[PET-OMat-S (machine-learned potential)] Pt2Al3 in P-3m1, #164 (remark: without LO-TO splitting): top zone-centre optical mode = 344 cm⁻¹
[r2SCAN] HfSiTe, sheet (remark: without LO-TO splitting): top zone-centre optical mode = 330 cm⁻¹
[MEAM (force field)] Ni3Pd in Pmmn, #59 (remark: without LO-TO splitting): top zone-centre optical mode = 267 cm⁻¹
[PBE] diamond-cubic Ge in Fd-3m (remark: without LO-TO splitting): top zone-centre optical mode = 277 cm⁻¹ [experiment: highest zone-centre phonon = 300.7 cm⁻¹ (diamond, single crystal, 298 K, Raman scattering)]
[PBE] MgZnO2 in P4/mmm, -2.25% biaxial strain in the (100) plane (remark: without LO-TO splitting): top zone-centre optical mode = 528 cm⁻¹
[EAM (force field)] B11 ZrAg (remark: doubtful: it relaxed to a cell whose proportions differ from the given one's by over 8%; without LO-TO splitting): top zone-centre optical mode = 193 cm⁻¹
[PBE] wurtzite CdTe (remark: without LO-TO splitting): top zone-centre optical mode = 138 cm⁻¹ [experiment: CdTe (F-43m): highest zone-centre phonon = 141 cm⁻¹ (Raman scattering)]
[PET-OMAD-S (machine-learned potential)] ZrTiN2 in P-6m2, #187, -0.75% (0001) biaxial strain (remark: without LO-TO splitting): top zone-centre optical mode = 676 cm⁻¹
[PET-OMat-S (machine-learned potential)] VWGe4 in Pmc21 (remark: without LO-TO splitting): top zone-centre optical mode = 323 cm⁻¹
[MACE-MPA-0 (machine-learned potential)] Pb2HgGa2O6 in R-3m, #166 (remark: without LO-TO splitting): top zone-centre optical mode = 676 cm⁻¹
[PBE] Mg3GeO4 in Cmmm, #65 (remark: without LO-TO splitting): top zone-centre optical mode = 535 cm⁻¹
[PBE] beta-LiAl in Fd-3m, #227, under uniaxial strain of +1% in the [001] direction (remark: without LO-TO splitting): top zone-centre optical mode = 359 cm⁻¹
[PBEsol] CuInSe2 in P-4m2, -2% biaxial strain in the (001) plane (remark: without LO-TO splitting): top zone-centre optical mode = 215 cm⁻¹ [experiment: unstrained CuInSe2 (I-42d): highest zone-centre phonon = 212 cm⁻¹ (unpolarised far-infrared reflectivity)]
[PET-OMat-S (machine-learned potential)] Y2MoN2O2 in P-6m2, #187 (remark: without LO-TO splitting): top zone-centre optical mode = 605 cm⁻¹
[PBE] TlPbI3 in Pm-3m, #221 (remark: without LO-TO splitting): top zone-centre optical mode = 71 cm⁻¹
[CHGNet 0.3.0 (machine-learned potential)] BaSb2O6 in P-31m, #162, under biaxial strain of +2.4% in the (0001) plane, other dimensions fixed (remark: without LO-TO splitting): top zone-centre optical mode = 586 cm⁻¹
[PBEsol] cubic inverse perovskite Ba3NSb (remark: without LO-TO splitting): top zone-centre optical mode = 112 cm⁻¹
[PET-OMat-S (machine-learned potential)] NiGaSn in I4mm, #107 (remark: without LO-TO splitting): top zone-centre optical mode = 158 cm⁻¹
[GFN1-xTB (tight binding)] Si2GeSn in P-4m2, #115, -1% (001) biaxial strain (remark: without LO-TO splitting): top zone-centre optical mode = 353 cm⁻¹
[PBEsol] Li2CaGeO4 in I-42m, #121, under biaxial strain of -1.5% in the (001) plane, other dimensions fixed (remark: without LO-TO splitting): top zone-centre optical mode = 718 cm⁻¹
[SevenNet-l3i5 (machine-learned potential)] TiNbGe2Si2 in C2, #5 (remark: without LO-TO splitting): top zone-centre optical mode = 402 cm⁻¹
[PBEsol] fluorite-type LaH2, under uniaxial strain of -0.75% in the [001] direction (remark: without LO-TO splitting): top zone-centre optical mode = 965 cm⁻¹
[GFN1-xTB (tight binding)] In4PAs3 in P-43m, #215, under uniaxial strain of -0.8% in the [111] direction (remark: without LO-TO splitting): top zone-centre optical mode = 325 cm⁻¹
[vdW-DF] CdZnSSe in P3m1, #156 (remark: without LO-TO splitting): top zone-centre optical mode = 323 cm⁻¹
[MACE-MPA-0 (machine-learned potential)] Bi2RuAlO6 in R-3 (remark: without LO-TO splitting): top zone-centre optical mode = 578 cm⁻¹
[PET-MAD-S 1.6 (machine-learned potential)] Ca4SnBi in P4mm, #99 (remark: without LO-TO splitting): top zone-centre optical mode = 210 cm⁻¹
[PBEsol] α-cristobalite-like CO2 in P41212 (remark: without LO-TO splitting): top zone-centre optical mode = 1244 cm⁻¹ [experiment: CO2 (alpha-CO2 (cubic), Pa-3): highest zone-centre phonon = 2344 cm⁻¹ (film, 65 K, infrared transmission spectroscopy)]
[MACE-MPA-0 (machine-learned potential)] InGaPAs in R3m, +1.5% biaxial strain in the (0001) plane (remark: without LO-TO splitting): top zone-centre optical mode = 322 cm⁻¹
[PET-OMat-S (machine-learned potential)] Sr2MnFeO6 in P4/mmm, #123 (remark: without LO-TO splitting): top zone-centre optical mode = 529 cm⁻¹
[PET-OMat-S (machine-learned potential)] GeSi11 in R3 (remark: without LO-TO splitting): top zone-centre optical mode = 500 cm⁻¹
[SevenNet-0 (machine-learned potential)] RbCuVN2 in P-4m2, #115 (remark: without LO-TO splitting): top zone-centre optical mode = 376 cm⁻¹
[PBE] Zn2SSe in P-4m2, #115 (remark: without LO-TO splitting): top zone-centre optical mode = 270 cm⁻¹